Task: estimate the HSE06+D3(BJ) result for kermesite (antimony oxysulfide).
Answer: computed minimum direct band gap 1.905 eV

Q: What does hybrid DFT (HSE06) give for ordered Ga0.75Al0.25As0.75Sb0.25 in R3m?
A: The computed minimum direct band gap is 0.789 eV.

Task: estimate the hybrid DFT (HSE06) result for PbVO3Cl in Pnma.
Answer: computed minimum direct band gap 3.551 eV
As measured, it has a band gap of 2.25 eV (powder, diffuse reflectance).

Task: estimate the HISS result for tetragonal magnesium difluoride.
Answer: computed minimum direct band gap 10.72 eV
Measurements on it find a band gap of 12.0 eV.

Task: estimate the mTASK result for In2Ga4Te5Se in Cm.
Answer: computed minimum direct band gap 1.893 eV

Task: estimate the DFT (r2SCAN) result for the (11-20) KIrS2 surface in P-3m1 (11.0 Å slab).
Answer: computed minimum direct band gap 0.637 eV

Task: estimate the OFR2 result for the (100) surface of ZnAlNO in Pca21 (13.7 Å film).
Answer: computed minimum direct band gap 1.798 eV

Q: What does hybrid DFT (HSE06) give for the (11-20) YAgSe2 surface in P-3m1 (16.1 Å slab)?
A: The computed minimum direct band gap is 2.375 eV.

Task: estimate the HSE06+D3 result for TiSn3S8 in P2/m.
Answer: computed minimum direct band gap 1.646 eV

Task: estimate the mBEEF result for ordered Cd0.2Hg0.4Zn0.4Te in R3m.
Answer: computed minimum direct band gap 0.281 eV

Q: What does HSE06+D3(BJ) give for Hf5S7Se3 in Cm?
A: The computed minimum direct band gap is 1.702 eV and the harmonic average of the effective mass of holes over crystal directions is 0.441 mₑ.

Q: What does GW (G0W0@r2SCAN) give for the (1 0 0) CsNaHgTe2 surface in I-4m2 (7.1 Å slab)?
A: The computed minimum direct band gap is 2.209 eV.

Q: What does optB86b-vdW give for a 2D sheet of Na2PtI6 in R-3 (2-layer-thick film)?
A: The computed minimum direct band gap is 1.325 eV.

Q: What does DFT (r2SCAN) give for the (11-20) CsHgTlCl6 surface in P312 (3.4 Å slab)?
A: The computed minimum direct band gap is 3.429 eV.

Task: estimate the HSE12 result for the (1 0 0) AgGa2AsSe2 surface in I-4m2 (4.0 Å slab).
Answer: computed minimum direct band gap 1.228 eV

Task: estimate the DFT (r2SCAN) result for the (1 0 0) Na2AgPO4 surface in I-42m (9.6 Å slab).
Answer: computed minimum direct band gap 1.516 eV

Task: estimate the hybrid DFT (HSE06) result for a 2D sheet of PbAt2 in R-3m (3-layer-thick film).
Answer: computed minimum direct band gap 2.377 eV

Task: estimate the hybrid DFT (HSE06) result for the (1 1 0) MgCd2Se3 surface in C2/m (11.2 Å slab).
Answer: computed minimum direct band gap 1.626 eV

Q: What does hybrid DFT (HSE06) give for the (100) surface of Ga5P3As2 in Imm2 (3.9 Å film)?
A: The computed minimum direct band gap is 2.497 eV.
In the lab, GaP0.6As0.4 (alloy, F-43m) shows a smallest direct gap of 2.16 eV (polycrystal, 1e+17 carriers per cm³, 300 K, electroreflectance).

Task: estimate the DFT (r2SCAN) result for ordered Sn0.6Ge0.4Se2 in C2/m.
Answer: computed minimum direct band gap 0.493 eV

Task: estimate the HSE12 result for the (11-20) ordered MgSe0.5Te0.5 surface in R3m (6.6 Å slab).
Answer: computed minimum direct band gap 3.507 eV

Q: What does HSE06+D3(BJ) give for a 2D sheet of Pt3TeS2Se3 in Cm (3-layer-thick film)?
A: The computed minimum direct band gap is 0.719 eV.

Task: estimate the hybrid DFT (HSE06) result for the (001) surface of CsAlSe2 in C2/c (11.1 Å film).
Answer: computed minimum direct band gap 3.505 eV

Task: estimate the hybrid DFT (HSE06) result for the (0 1 0) ordered Mg0.2Zn0.8Se0.8Te0.2 surface in Imm2 (4.1 Å slab).
Answer: computed minimum direct band gap 2.942 eV

Q: What does HISS give for KMg2Cd2As3 in R-3m?
A: The computed minimum direct band gap is 1.132 eV.

Task: estimate the hybrid DFT (HSE06) result for the (0 0 1) CaZnP surface in C2/m (12.5 Å slab).
Answer: computed minimum direct band gap 1.560 eV

Task: estimate the HSE12 result for the (11-20) surface of CdZn2STe2 in P3m1 (6.4 Å film).
Answer: computed minimum direct band gap 2.846 eV

Task: estimate the MS1 result for a 2D sheet of titanium(II) chloride in Fmm2 (1 layer thick).
Answer: computed minimum direct band gap 1.288 eV

Q: What does hybrid DFT (HSE06) give for the (11-20) ordered LiBa0.5Sr0.5Bi surface in P-3m1 (7.4 Å slab)?
A: The computed minimum direct band gap is 0.904 eV.

Task: estimate the hybrid DFT (HSE06) result for MgPbSSe in P-6m2.
Answer: computed minimum direct band gap 1.504 eV

Task: estimate the DFT (PBEsol) result for a thin (11-20)-oriented layer of SrGeF (around 8 Å in thickness, indices relative to the ordered structure's axes, outermost Ge exchanged for Pb).
Answer: computed minimum direct band gap 0.338 eV

Task: estimate the GLLB-SC result for ZrSHCl in R3m.
Answer: computed minimum direct band gap 3.670 eV